Computed values

Compound	Space group	Case	lab value	Method	Remark	Result
hafnium germanate	P2₁2₁2, orthorhombic	Ge_Hf⁰ center, 24-atom cell, chemical potentials of the pure elements	-	SCAN	doubtful: it includes the strain energy of another functional's geometry	E_form 6.30 eV
Pt₅S₂Se₆Te₂	Cm, monoclinic	Vac_Pt⁰ center (next to 4 Se and 2 Te), 30-atom simulation cell	-	HSE06+D3(BJ)	-	DOS within ~0.4 eV of EF 0.218 states/eV per atom
B-tantalum pentoxide	C2/c, monoclinic	Se_Ta center, 1 of 12 replaced	undoped Ta2O5 (phase not stated): band gap 4.0 eV	DFT-r2SCAN	-	computed largest gap near EF 2.538 eV; computed highest occupied to lowest unoccupied eigenvalue gap 0.379 eV
Zr₃As₂	Pnma, orthorhombic	-	-	DFT-HSE06	-	DOS within ~0.4 eV of EF 0.425 states/eV per atom
tetradymite-type Bi₂Te₂Se	-	Sc_Bi center, 1 of 14 replaced	undoped Bi2Te2Se (kawazulite, rhombohedral tetradymite-type, R-3m): band gap 0.3 eV (single crystal, 295 K, infrared reflectance with Kramers-Kronig analysis)	DFT (LDA)	-	computed largest gap near EF 0.512 eV; computed highest occupied to lowest unoccupied eigenvalue gap 0.512 eV
RbSr2BiO5	Immm	-	-	DFT-PBEsol	-	mean atomic volume 17.0 Å^3/atom
Zn₂EuSi₂	Fmmm, orthorhombic	-	-	DFT-PBEsol	-	DOS within ~0.4 eV of EF 0.623 states/eV per atom; spin polarisation of the electronic states near the Fermi level 57.32 %; G_VRH 41.55 GPa; Young's modulus (Voigt–Reuss–Hill average) 106.5 GPa; maximum local spin moment 6.761 Bohr magnetons; isotropic Poisson ratio (VRH) 0.281
RuNiCu2	R3m	(11-20) surface, 5.1 Å film	-	HSE03	-	computed energy band gap 0.00 eV